PET-OMat-S (machine-learned potential) predicts that Pb3SnSe4 (P4/mmm) (+2.4% [110] uniaxial strain) has an E_strain of 4.970 meV atom⁻¹ and a uniaxial stress σ (positive in tension) of 2.153 GPa.

GGA-PBEsol gives GeSi2 (Imm2) ((001) biaxial strain, ε = -0.8%) a theoretical direct band gap of 0.949 eV.

PBE+D3(BJ) gives Mg2ZnCl6 (C2/m) an incompressibility of 23 GPa.

LDA+U gives MoO3 (Ama2) a theoretical direct band gap of 2.977 eV. Experimentally, MoO3 (orthorhombic alpha-MoO3, Pnma) has a smallest direct gap of 3.2 eV (nanostructure, diffuse reflectance spectroscopy).

GGA-PBE predicts that Sr2TiNbO6 (P4/mmm) (+1.6% biaxial strain in the (100) plane, other dimensions held) has a density of electronic states g(E) within roughly 0.2 eV on either side of the Fermi level of 0.214 states/eV per atom, an E_strain of 8.168 meV atom⁻¹ and a half-trace of the in-plane stress tensor (compression negative) of 6.045 GPa.

PBE+U gives K2GdIn7 (Cmcm) a ΔEf of -0.20 eV per atom.

SevenNet-l3i5 (machine-learned potential) predicts that antiperovskite Sc3AlC (Pm-3m) has a ΔEf of -0.64 eV per atom.

GGA-PBEsol gives TaNbCN (P-6m2) ((0001) biaxial strain, ε = +2%) a density of electronic states g(E) within roughly 0.2 eV on either side of the Fermi level of 0.514 states/eV per atom, an E_strain of 18.67 meV atom⁻¹ and a half-trace of the in-plane stress tensor (compression negative) of 13.58 GPa.

PBE+D3(BJ) predicts that Sn2Si3 (Imm2) (applied [100]–[001] shear of +1.5%) has a density of electronic states g(E) within roughly 0.2 eV on either side of the Fermi level of 0.063 states/eV per atom.

PBE+D3(BJ) gives SbNbSe4 (P-6m2) a theoretical density of 6.428 g/cm³, an average distance from each atom to its closest neighbor of 2.703 Å, a unit-cell parameter a of 3.524 Å, a unit-cell parameter c of 12.74 Å and an average distance from the Se site to its 3 nearest neighbors of 2.703 Å.

PET-MAD-S 1.6 (machine-learned potential) gives Sb3Se2S (P-3m1) a cell volume per atom of 25.0 Å³ per atom.

HSE predicts that TiSi2O6 (C2) ((100) biaxial strain, ε = +0.5%) has a theoretical direct band gap of 6.078 eV.